| compound | symmetry | system | experiment | functional | result |
|---|---|---|---|---|---|
| Li4PCl | R-3m | -4.5% biaxial strain in the (0001) plane | - | PBEsol | unit-cell edge length a 3.995 angstrom; lattice parameter c 21.45 angstrom; mass per unit volume 1.583 g/cm^3; average nearest-neighbor distance 2.392 angstrom; minimum distance from Cl to its nearest neighbors 2.616 angstrom; longest Cl bond length in the first coordination shell 2.616 angstrom |
| MgZnTe2 (magnesium zinc telluride) | R3m | - | - | PBEsol | unit-cell edge length a 4.406 angstrom; lattice parameter c 21.84 angstrom; mass per unit volume 4.679 g/cm^3; average nearest-neighbor distance 2.671 angstrom; minimum distance from Zn to its nearest neighbors 2.632 angstrom; longest Zn bond length in the first coordination shell 2.674 angstrom |
| GaInPSb | P3m1 | (0001) plane strained biaxially by -2.4% | - | PBEsol | unit-cell edge length a 4.123 angstrom; lattice parameter c 7.040 angstrom; mass per unit volume 5.403 g/cm^3; average nearest-neighbor distance 2.457 angstrom; minimum distance from Sb to its nearest neighbors 2.581 angstrom; longest Sb bond length in the first coordination shell 2.811 angstrom |
| MnCoNi6 intermetallic | Pmm2 | - | - | PBEsol | unit-cell edge length a 4.009 angstrom; lattice parameter b 4.935 angstrom; lattice parameter c 4.289 angstrom; mass per unit volume 9.119 g/cm^3; average nearest-neighbor distance 2.439 angstrom |
| AuCuSn2 intermetallic | P-3m1 | - | a = 4.26, c = 5.269 Å (single crystal, X-ray diffraction) | PBEsol | unit-cell edge length a 4.232 angstrom; lattice parameter c 5.238 angstrom; mass per unit volume 10.18 g/cm^3; average nearest-neighbor distance 2.670 angstrom |
| YVAs2 | P4/mmm | +1.5% biaxial strain in the (001) plane | - | PBEsol | unit-cell edge length a 3.921 angstrom; lattice parameter c 5.415 angstrom; mass per unit volume 5.779 g/cm^3; average nearest-neighbor distance 2.708 angstrom; minimum distance from Y to its nearest neighbors 2.708 angstrom; longest Y bond length in the first coordination shell 2.772 angstrom |
| S3Se5Ta4 | Pm | (001) plane strained biaxially by +0.5% | - | PBE+D3(BJ) | unit-cell edge length a 5.881 angstrom; lattice parameter b 3.393 angstrom; lattice parameter c 12.50 angstrom; mass per unit volume 8.092 g/cm^3; average nearest-neighbor distance 2.519 angstrom; minimum distance from S to its nearest neighbors 2.455 angstrom |
| MgCdTe2 (magnesium cadmium telluride) | P3m1 | pressure: 8 GPa | - | PBEsol | unit-cell edge length a 4.354 angstrom; lattice parameter c 7.104 angstrom; mass per unit volume 5.581 g/cm^3; average nearest-neighbor distance 2.655 angstrom; minimum distance from Te to its nearest neighbors 2.640 angstrom; longest Te bond length in the first coordination shell 2.690 angstrom |
| GeO8Si3 | P3 | -0.8% uniaxial strain parallel to [0001] | - | PBEsol | unit-cell edge length a 5.083 angstrom; lattice parameter c 8.685 angstrom; mass per unit volume 2.434 g/cm^3; average nearest-neighbor distance 1.623 angstrom; minimum distance from O to its nearest neighbors 1.603 angstrom; longest O bond length in the first coordination shell 1.739 angstrom |
| Pb2ZrTiO6 (lead zirconium titanium oxide) | Pmm2 | (001) plane strained biaxially by +1.5% | - | PBEsol | unit-cell edge length a 4.072 angstrom; lattice parameter b 8.060 angstrom; lattice parameter c 4.159 angstrom; mass per unit volume 7.903 g/cm^3 |
| Hf2TiNiSi8 | Pm | - | - | PBEsol | unit-cell edge length a 6.959 angstrom; lattice parameter b 3.565 angstrom; lattice parameter c 7.534 angstrom; mass per unit volume 6.400 g/cm^3; average nearest-neighbor distance 2.439 angstrom; ∠(a, c) of the conventional cell 107.2 deg |
| Pd2Se3Te | Pc | - | - | rev-vdW-DF2 | unit-cell edge length a 6.375 angstrom; lattice parameter b 6.313 angstrom; lattice parameter c 6.376 angstrom; mass per unit volume 7.473 g/cm^3; average nearest-neighbor distance 2.561 angstrom; ∠(a, c) of the conventional cell 90.54 deg |
| HfTiSi4 (hafnium titanium silicide) | F222 | +2% uniaxial strain parallel to [001] | - | PBE | unit-cell edge length a 4.917 angstrom; lattice parameter b 8.462 angstrom; lattice parameter c 8.927 angstrom; mass per unit volume 6.057 g/cm^3; average nearest-neighbor distance 2.628 angstrom; minimum distance from Si to its nearest neighbors 2.610 angstrom |
| Al4As3PO16 | I-4 | -1.5% uniaxial strain along [001] | - | PBE | unit-cell edge length a 7.318 angstrom; lattice parameter c 14.97 angstrom; mass per unit volume 2.566 g/cm^3; average nearest-neighbor distance 1.679 angstrom; minimum distance from Al to its nearest neighbors 1.755 angstrom; longest Al bond length in the first coordination shell 1.766 angstrom |
| VCoSi | Amm2 | - | - | PBEsol | unit-cell edge length a 7.264 angstrom; lattice parameter b 4.709 angstrom; lattice parameter c 8.014 angstrom; mass per unit volume 6.686 g/cm^3; average nearest-neighbor distance 2.376 angstrom; minimum distance from Co to its nearest neighbors 2.228 angstrom |
| CuAu-ordered AlGaN2 | - | (110) plane strained biaxially by +3% | - | PBEsol | unit-cell edge length a 3.136 angstrom; lattice parameter c 4.555 angstrom; mass per unit volume 4.632 g/cm^3; average nearest-neighbor distance 1.925 angstrom; minimum distance from N to its nearest neighbors 1.912 angstrom; longest N bond length in the first coordination shell 1.964 angstrom |